Calculated properties

* chalcopyrite copper aluminum diselenide, -1% [001] uniaxial strain: r2SCAN0 (remark: doubtful: the differences between the cells may be largely numerical noise or rounding) calculated smallest direct gap 3.277 eV; vs experiment: unstrained CuAlSe2 (I-42d): band gap 2.6 eV
* MoW3S8 in Imm2: r2SCAN+D3(BJ) calculated smallest direct gap 1.716 eV; vs experiment: Mo0.25W0.75S2 (alloy, P63/mmc): band gap 2.27 eV (1 layer, 300 K, scanning tunnelling spectroscopy)
* CaZnCdTeO6 in R3: B3PW91 calculated smallest direct gap 3.904 eV, median optical transition energy 11.09 eV
* Sr12Si3GeO4 in Pm, under uniaxial strain of +3% in the [001] direction, other dimensions fixed: DFT (r2SCAN) calculated smallest direct gap 0.700 eV